How well do first-principles methods describe AuCd3 (P63cm)?

### Volume
| source | value | notes |
|---|---|---|
| r²SCAN+rVV10 | 20.38 Å³/atom | calculated |
| r2SCAN | 20.83 Å³/atom | calculated |
| expt. | 20.38 Å³/atom | diffraction |

### Density
| source | value | notes |
|---|---|---|
| r²SCAN+rVV10 | 10.88 g/cm³ | calculated |
| r2SCAN | 10.65 g/cm³ | calculated |
| expt. | 10.88 g/cm³ | Cu3P type, X-ray density, X-ray diffraction |